DFT results

Mg4PtAg3 intermetallic (space group P4/mmm) was studied in DFT (r2SCAN), where its interband ε2 (0.5 eV) equals 68, its interband ε2 (0.75 eV) equals 31, its interband ε2 (1 eV) equals 23, its interband ε2 (1.25 eV) equals 10, its interband ε2 (1.5 eV) equals 9.2 and its interband ε2 (2 eV) equals 10.
Within DFT (r2SCAN), CdBaSbCl (space group P4/nmm) is found to have a r2SCAN gap without the coupling of 0.12 eV.
The 119Sn Mössbauer spectrum of LaAu3Sn intermetallic (space group Cmcm) was studied in DFT (r2SCAN), where its isomer shift against CaSnO3 or SnO2 (Sn) equals 2.34 mm/s, its quadrupole splitting (Sn) equals 1.05 mm/s, its field gradient Vzz (Sn) equals -12.3 ×10²¹ V/m² and its field gradient's asymmetry (Sn) equals 0.43.
Within DFT (r2SCAN), the bismuth copper sulfide Bi7Cu4S12 (space group C2/m) is found to have a volume of 23.3 Å³/atom. As measured, it has a volume of 22.27 Å³/atom (diffraction).
Within DFT (r2SCAN), TmAlGe (space group Cmcm) is found to have an energy of formation of -0.71 eV/atom.
Within DFT (r2SCAN), CaBi2O6Te (space group R3) is found to have an electrons per atom (filled shells, Te 5p) of 1.9, a band centre from the valence band top (filled shells, Te 5p) of -5.06 eV, an electrons per atom (filled shells, O 2p) of 5.1 and a band centre from the valence band top (filled shells, O 2p) of -3.02 eV.
Within r²SCAN+U shifted to the HSE06 gap, double perovskite MnCoNd2O6 (remark: 4f levels left out) is found to have a computed onset above band gap of 0.53 eV, an onset of direct absorption at 10 per μm of 3.03 eV, a direct absorption at 589 nm of 0.00 per μm and an efficiency of an ideal solar cell 0.5 μm thick by direct absorption of 3.7 %.
Within DFT (r2SCAN), ZrCo2Ga5 (space group I4/mmm) is found to have a wavelength (dip in reflectance) of 440 nm and a reflectance (dip in reflectance) of 47 %.
Within DFT (r2SCAN), the cerium uranium nitride Ce3UN6 (space group R-3) is found to have a mean Bader basin volume (Ce) of 17.6 Å³, a mean Bader basin volume (U) of 15.3 Å³ and a mean Bader basin volume (N) of 15.5 Å³.
Within DFT (r2SCAN), ZrCoNi2 (space group P4/mmm) is found to have an energy of formation of -0.26 eV/atom.
Within r²SCAN+rVV10 shifted to the HSE06 gap, C14H15N5S (space group P-1) is found to have a refractive index at long wavelengths of 2.01, an electronic permittivity of 4.02, a refractive index at 589 nm of 2.33, a birefringence at long wavelengths of 0.832, a birefringence at 589 nm of 1.487 and an onset of direct absorption at 1 per μm of 2.30 eV.
the calcium copper oxide CaCuO2 (space group P21/m) was studied in r²SCAN shifted to the HSE06 gap, where its computed onset above band gap equals 0.16 eV, its onset of direct absorption at 10 per μm equals 3.20 eV, its direct absorption at 589 nm equals 0.00 per μm and its efficiency of an ideal solar cell 0.5 μm thick by direct absorption equals 2.7 %.